Nb₃Ir intermetallic (space group #223), biaxial ε∥ = +1%, (001) plane; DFT (r2SCAN); volumetric mass density: 11.29 g/cm^3; average distance from each atom to its closest neighbor: 2.658 Å; shortest Nb nearest-neighbour distance: 2.561 Å; distance from niobium to the furthest atom in its first coordination sphere: 3.177 Å; out-of-plane strain ε⊥ for the (001) orientation: -0.542 %; vs experiment: unstrained Nb3Ir (Pm-3n): density 11.52 g/cm³
LuMgTi₄Co₆ intermetallic (space group #139); DFT-LDA; total magnetic moment per atom: 0.0 μ_B/atom
GaBP₂ (space group #8); r²SCAN+D3(BJ); harmonic mean of the directional hole effective masses: 0.330 m_e
cadmium manganese chloride (Cd₂MnCl₆) (space group #162); PBEsol+DMFT; largest lasting magnetic moment of any d shell in the paramagnetic regime: 4.872 μB; largest equal-time local magnetic moment of any d shell: 4.885 μB
scandium niobium silicide (ScNbSi) (space group #129); r²SCAN+D3(BJ); DOS near EF (about ±0.4 eV): 0.723 states/eV per atom
Nb₅Ru₃ intermetallic (space group #123); DFT (r2SCAN); volumetric mass density: 9.745 g/cm^3; average distance from each atom to its closest neighbor: 2.745 Å; lattice constant a: 3.183 Å; c-axis length: 12.91 Å; mean distance between the Nb site and its first-shell neighbors: 2.938 Å
NaKSe (space group P4/nmm); DFT (PBEsol); harmonic mean of the directional hole effective masses: 1.418 m_e
magnesium cadmium palladium silicide (Mg₃CdPd₆Si₂) (space group #160); DFT (PBEsol); bulk modulus B0: 137 GPa
barium palladium oxide (Ba₂PdO₄) (space group #65); DFT (PBEsol) (remark: doubtful: the gap is so narrow that the bands may be crossed or inverted); theoretical energy gap: 0.0 eV
calcium yttrium lithium sulfide (CaYLiS₃) (space group #12); hybrid DFT (HSE06); theoretical energy gap: 2.5 eV
palladium tin selenide (PdSnSe₄) (space group #12); r²SCAN+D3(BJ); volume per atom: 23 A^3/atom
Zn₂ZrTi intermetallic (space group #99); hybrid DFT (HSE06); DOS near EF (about ±0.2 eV): 0.536 states/eV per atom; average Fermi velocity: 4.224 10⁵ m/s
K2NiF4-type Rb2MgF4 (space group I4/mmm); vdW-DF3-opt2; lowest zone-center optical phonon frequency (negative if imaginary): 82.09 cm⁻¹
Mg2NCl (space group R-3m); hybrid DFT (HSE06) (remark: doubtful: it includes the strain energy of another functional's geometry); formation energy: -1.2 eV per atom
SnGeSe₄ (space group #5); PBEsol+SOC; theoretical smallest direct gap: 1.424 eV
MgZn2Se3 (space group I-4m2), -1% biaxial strain in the (001) plane; optPBE-vdW; volume per atom: 25 A^3/atom
cesium mercury lead sulfide (Cs₂Hg₃Pb₂S₈) (space group #2); r²SCAN+rVV10; harmonic mean of the directional hole effective masses: 1.371 m_e
PdPtH6 (space group R-3), -1.6% biaxial strain in the (10-10) plane; DFT-LDA; DOS near EF (about ±0.2 eV): 0.136 states/eV per atom; energy difference ΔE with respect to the unstrained lattice: 0.588 meV atom⁻¹; mean in-plane stress (negative in compression): -1.062 GPa
Pb₂Bi₂STe₄ (space group #160); r²SCAN+rVV10; conduction-band effective mass: 0.37 m_e
Pt (space group Fm-3m), +1% biaxial strain in the (110) plane, other dimensions held; hybrid DFT (HSE06); theoretical energy gap: 0.0 eV; vs experiment: unstrained Pt (Fm-3m): band gap 0 eV (a metal, no gap)
Y₂SSe₂ (space group #71), biaxial ε∥ = -3%, (100) plane; DD-r²SCANH; theoretical smallest direct gap: 2.706 eV
Er₂PdAg intermetallic (space group #123); DFT (PBEsol); DOS near EF (about ±0.2 eV): 3.577 states/eV per atom; spin polarization ratio near the Fermi energy: -85.40 %; maximum local spin moment: 2.498 μB
GaAl2PSb2 (space group P3m1); DFT-LDA; Debye temperature from elastic wave velocities: 328.9 K
CaMg intermetallic (space group #65); DFT (PBEsol) (remark: doubtful: the cell and its end members may not have kept one structure); mixing energy relative to Mg and Ca in the P63/mmc structure: -88.80 meV atom⁻¹
BaCaOS (space group #186); BEEF-vdW; volume per atom: 27 A^3/atom
HfOHI (space group #166); DFT-LDA; conduction-band effective mass: 0.76 m_e
K2NiF4-type C2S, [001], [100] shear strain component = +4.5%; DFT (PBEsol); lowest zone-center optical phonon frequency (negative if imaginary): 191.8 cm⁻¹
ZrAgSn intermetallic (space group #107); DFT (r2SCAN); (ρλ)_ab: 10.73 10⁻¹⁶ Ω m²; c-axis resistivity–mean free path product: 21.04 10⁻¹⁶ Ω m²
TiSi₅C₆ (space group #156); GFN1-xTB (tight binding); stiffness matrix element C13: 96.34 GPa; stiffness matrix element C33: 358.0 GPa; stiffness matrix element C44: 73.37 GPa; Poisson's ratio (Hill): 0.278; polycrystalline longitudinal sound velocity: 10.15 km/s; polycrystalline transverse sound velocity: 5.633 km/s
zinc cobalt nitride (Zn₃CoN) (space group #123), ε_[001] = -1%, uniaxial; SCAN+rVV10; DOS near EF (about ±0.2 eV): 0.250 states/eV per atom; spin polarization ratio near the Fermi energy: -10.75 %; maximum local spin moment: 0.822 μB; energy difference ΔE with respect to the unstrained lattice: 1.174 meV atom⁻¹; uniaxial normal stress (compression negative): -2.812 GPa
cadmium zinc telluride (CdZn₄Te₅) (space group #160); optB86b-vdW+U; theoretical smallest direct gap: 0.976 eV
lead tin chloride (Pb₂SnCl₆) (space group #166); r²SCAN+rVV10; conduction-band effective mass: 0.64 m_e